tetragonal SnSr2O4 [P42/ncm]
functional: DFT-HSE06
calculated largest eigenvalue gap in the neighborhood of the Fermi level: 4.575 eV
calculated E_gap (HOMO-LUMO): 4.575 eV
experiment: SnSr2O4 (Cmce): optical gap 4.6 eV (roughly, at an unstated temperature, by optical absorption)

Ba2TaS2Se2 [I4/mmm], (100) surface, 11.9 Å film
functional: r2SCAN+SOC
vacuum work function: 3.3 eV

monoclinic Ga3In3N2As4 [Cm], substitutional C impurity at the N site (C_N), 1-in-6 replacement
functional: DFT-HSE06
remark: doubtful: the cell isn't fully relaxed
ΔE_sub: 2.0 eV

orthorhombic BiIn2Au3 [Cmcm], (010)-oriented surface, 7.7 Å thick
functional: DFT (LDA)
DOS within ~0.2 eV of EF: 0.542 states/eV per atom

tetragonal Ga2ZnTi5 [I4/mmm], (100)-oriented surface, 7.9 Å thick
functional: DFT-PBEsol
calculated E_gap: 0.0 eV

trigonal B6N3P2As [P3m1], neutral P antisite on the B site (P_B) (site 5 of 6), 48-atom supercell
functional: DFT-r2SCAN
remark: doubtful: the result may have an error that comes from the set-up or the analysis
average outward displacement of the defect's nearest neighbors: 0.193 Å

rhombohedral RuLu6O12 [R-3], neutral Li in an interstitial position (Li_i), 38-atom supercell
functional: AM05
DOS within ~0.4 eV of EF: 0.254 states/eV per atom
spin polarisation of the electronic states near the Fermi level: 65.40 %
net magnetic moment of the simulation cell (spin only): 5.007 Bohr magnetons
largest on-site spin moment: 1.689 Bohr magnetons

tetragonal Ga4Co3Mn [P4/mmm], (110)-oriented surface, 3.9 Å thick
functional: HSEsol
magnetization M: 1.1 μ_B/atom

Ta2MnFe [Fm-3m], (110) surface, 6.4 Å film
functional: DFT-PBEsol
DOS within ~0.2 eV of EF: 1.033 states/eV per atom
spin polarisation of the electronic states near the Fermi level: -24.23 %
largest on-site spin moment: 0.748 Bohr magnetons

NiCuZnAl [P4mm], (110) surface, 6.1 Å film
functional: r2SCAN+rVV10
vacuum work function: 4.8 eV

tetragonal MgSeO4 [I-4], (100)-oriented surface, 10.8 Å thick
functional: DFT (LDA)
surface energy: 0.4 J m⁻²

tetragonal AlMg3Sr4 [P4/mmm], (110)-oriented surface, 14.3 Å thick
functional: SevenNet-0 (machine-learned potential)
surface energy: 0.2 J m⁻²

rhombohedral Cu3Ni3S8 [R-3m], neutral Ni self-interstitial (Ni_i), 28-atom supercell
functional: DFT-r2SCAN
DOS within ~0.4 eV of EF: 0.645 states/eV per atom

Sc4Zn [I4/mmm], Cd substituting for Zn, 1 in 5
functional: vdW-DF-cx
DOS within ~0.4 eV of EF: 1.524 states/eV per atom

tetragonal NbNaK2Se4 [I-42m], (100)-oriented surface, 15.9 Å thick
functional: DFT-r2SCAN
remark: doubtful: the cells may differ in a second way, such as a distortion that only some of them made, so their differences needn't come from the stated change
ionization potential (IP): 5.9 eV

hexagonal In3As2Sb [P63mc], substitutional Sn impurity at the As site (Sn_As) (site 1 of 2), 1-in-12 replacement
functional: DFT-r2SCAN
ΔE_sub: 1.3 eV

tetragonal ScYTe [P4/nmm], (100)-oriented surface, 6.3 Å thick
functional: DFT-PBEsol
surface energy: 1.0 J m⁻²

cubic InAg2Zr [Fm-3m], (110)-oriented surface, 4.7 Å thick
functional: DFT-PBEsol
vacuum work function: 4.1 eV

Ta5Nb3 [P4/mmm]
functional: DFT-PBEsol
DOS within ~0.2 eV of EF: 1.437 states/eV per atom
GH: 60.68 GPa
Hill Young's modulus EH: 165.2 GPa
single-crystal elastic constant C11: 285.0 GPa
single-crystal elastic constant C12: 151.0 GPa
single-crystal elastic constant C13: 156.2 GPa

ZrP [R3m]
functional: AM05
DOS within ~0.4 eV of EF: 0.287 states/eV per atom

monoclinic MoW5 [C2/m], (100)-oriented surface, 9.5 Å thick
functional: DFT-r2SCAN
DOS within ~0.2 eV of EF: 0.853 states/eV per atom

1T-VS2
functional: rVV10
lattice parameter a: 3.242 Å
c lattice constant: 5.819 Å
experiment: a = 3.29, c = 5.66 Å (octahedral, metal-rich sample)

TiNb2B2 [P4/mbm], (101) surface, 11.5 Å film
functional: DFT-PBEsol
surface energy: 3.5 J m⁻²

monoclinic In4TeS3 [Pm], neutral vacancy on the S sublattice (V_S) (site 2 of 3), 32-atom host supercell, chemical potentials taken from the elemental phases
functional: DFT-r2SCAN
E_f: 2.6 eV

monoclinic Au2Y3Ge4 [C2/m], (010)-oriented surface, 4.4 Å thick
functional: DFT-PBEsol
surface energy: 1.1 J m⁻²

Heusler Co2MnGa [Fm-3m], (110) surface, 4.0 Å film
functional: vdW-DF-cx
DOS within ~0.2 eV of EF: 1.246 states/eV per atom
spin polarisation of the electronic states near the Fermi level: -24.38 %
largest on-site spin moment: 3.204 Bohr magnetons

triclinic Hg2CuBSe2S2 [P1]
functional: PET-MAD-S 1.6+D3(BJ) (machine-learned potential)
cell volume per atom: 20 A^3/atom

monoclinic In3AlGaBP6 [Cm]
functional: DFT-HSE06
remark: doubtful: the cell and its end members may not have kept one structure
formation energy referenced to the Cm phases of GaAl4BP6 and GaIn4BP6: -16.24 meV per atom

orthorhombic AlPd2 [Pnma], (100)-oriented surface, 10.8 Å thick
functional: DFT-r2SCAN
DOS within ~0.2 eV of EF: 0.386 states/eV per atom

monoclinic GaNaAs [C2/m], (001)-oriented surface, 14.2 Å thick
functional: HISS
ionization potential (IP): 3.2 eV

monoclinic Ni2Ir8V [C2/m], (100)-oriented surface, 19.5 Å thick
functional: DFT-PBEsol
vacuum work function: 4.9 eV

tetragonal Ni2Nb [I4/mmm], (001)-oriented surface, 3.9 Å thick
functional: HSEsol
remark: doubtful: it includes the strain energy of another functional's geometry
surface energy: 2.9 J m⁻²